Simulation summary

a hybrid's calculation of manganese's light (HSE06 ΔSCF on r²SCAN+U's structure, scaled to measurement) run on AgMg2GaS4 in I-42m finished: Eem(Mn²⁺) = 2.057 eV
HSE run on Li2Cd3O4 in #12 finished: calculated minimum vertical gap between the valence and conduction bands = 1.94 eV, calculated Eg (with SOC) = 1.59 eV
r²SCAN+rVV10 run on ZrVZn in I4/mmm finished: density = 6.63 g cm⁻³, energy relative to the most stable decomposition products = 132 meV/atom, E_coh per atom = 4.28 eV atom⁻¹, density of states at the Fermi level = 0.83 per eV per atom
r²SCAN run on Y2Ag in I4/mmm finished: incompressibility = 57 GPa
r²SCAN run on CoSi26C27 in #216 finished: largest atomic magnetic moment = 2.61 μB, magnetization = 0.10 T
HSE run on rock-salt CaO in Fm-3m finished: calculated band gap Eg = 5.31 eV; vs lab value: band gap 7.0 eV
r²SCAN run on 2H-AgAlO2 finished: atomic volume = 11.0 Å³ per atom; vs lab value: volume 11.09 Å³/atom (diffraction)
HSE run on Gd3InO6 in R-3 finished: calculated minimum vertical gap between the valence and conduction bands = 5.21 eV, calculated Eg (with SOC) = 4.97 eV
r²SCAN run on Ni3Sn-type GdAl3 finished: incompressibility = 72 GPa
r²SCAN run on BaNiGe in #62, beryllium in an interstitial position (remark: with one Ni atom pushed out of its site, with the framework broken) finished: binding energy of an extra beryllium atom to the host lattice = -1.02 eV
r²SCAN run on HfPtSi in Pnma finished: atomic volume = 16.0 Å³ per atom; vs lab value: volume 15.91 Å³/atom (diffraction)
RPBE run on zinc-blende GaN, (110)-oriented surface finished: adsorption energy of intact H2O (RPBE) = -0.96 eV
r²SCAN run on Cu2ZrSe3 in #12 finished: density = 5.93 g cm⁻³, energy relative to the most stable decomposition products = -20 meV/atom, E_coh per atom = 4.40 eV atom⁻¹
r²SCAN run on NaTi2Cl6 in P-31m (remark: the magnetic order is undecided) finished: largest atomic magnetic moment = 1.17 μB, magnetization = 0.16 T
r²SCAN+rVV10 run on Y5Bi4Te in #87 finished: atomic volume = 30.7 Å³ per atom
r²SCAN run on Sc2Pt3Si5 in Cmc21, (010) surface (remark: on (010), S next to Sc, H to Sc and Si) finished: r²SCAN barrier height ΔE‡ for dissociating adsorbed H2S = 0.25 eV, r2SCAN energy of H2S fragments coadsorbed on neighboring sites = -0.63 eV, r2SCAN TS energy for H2S dissociation relative to the gas-phase molecule and clean surface = -0.249 eV
HSE run on Ga4GeC4 in #186 finished: magnetic moment = 0.00 μ_B/atom
r²SCAN run on ScMgIr2 in #123 finished: ΔHf = -0.77 eV atom⁻¹
r²SCAN run on SrRuO3 in Pnma finished: largest atomic magnetic moment = 1.13 μB, magnetization = 0.38 T, modulus of the electron spin polarization P(EF) = 100 %, FM stabilisation energy against the most favourable competing order = 81 meV per magnetic atom; vs lab value: ordered moment 1.4 μB (perovskite, for Ru, neutron diffraction), saturation magnetisation 0.25 T (orthorhombic, 0 K)
r²SCAN run on LaAu2In4 in Pnma, interstitial Zn finished: binding energy of an extra zinc atom to the host lattice = -1.02 eV, voltage for inserting one zinc atom = -0.51 V, volume occupied by a single inserted Zn atom = 21.6 Å3, net spin moment change of the simulation cell after inserting one zinc atom = 0.00 μB
r²SCAN run on Tm3S4 in #65 (remark: 4f moments left out) finished: magnetic moment = 0.00 μ_B/atom
r²SCAN+rVV10 run on CaPbSe2 in #166 finished: atomic volume = 27.6 Å³ per atom
r²SCAN+rVV10 run on Fe5B6 in #65 finished: shear modulus of elasticity = 168 GPa, Young's modulus (Y) = 412 GPa
r²SCAN run on Mg2PtSi2 in #12 finished: atomic volume = 17.1 Å³ per atom
r²SCAN run on Y5Zn2Bi in #140 finished: lowest energy change on exchanging the positions of two dissimilar atoms = 0.95 eV
RPBE run on ThSiO4 in #14, (011)-oriented surface finished: RPBE Ead(H2O) = -0.54 eV
r²SCAN run on Li2PbO3 in #15 finished: ΔHf = -1.57 eV atom⁻¹
r²SCAN run on MnAl3 in #139 finished: signed spin polarisation of the current (majority +, minority −) = 0.00 %, minimum plasma frequency over all directions = 3.40 eV, maximum directional plasma frequency ωp,max = 4.26 eV, ρ0λ = 15.5 10⁻¹⁶ Ω m², ρ0λ along the optimal transport axis = 13.8 10⁻¹⁶ Ω m², (ρλ)_max (worst axis) = 20.6 10⁻¹⁶ Ω m²
r²SCAN run on KAgTe in #129 finished: magnetic moment = 0.00 μ_B/atom
the study of a defect (r²SCAN+rVV10, against HSE06's band edges, with one trapped carrier's self-interaction removed) run on InAl2As3 in #9, indium-site sodium finished: E_form (mid-gap Fermi level, growth conditions favoring the defect) = 1.71 eV, E_form (lowest-energy defect site, midgap EF, growth conditions favouring the defect) = 1.71 eV
RPBE run on Nb2S in #12, (001)-oriented surface finished: H adsorption energy (RPBE) = -0.12 eV, Cl adsorption energy (RPBE) = -1.37 eV, ΔE_H* − ΔE_Cl* (RPBE) = 1.25 eV
r²SCAN run on HfSi2O6 in #15 finished: magnetic moment = 0.00 μ_B/atom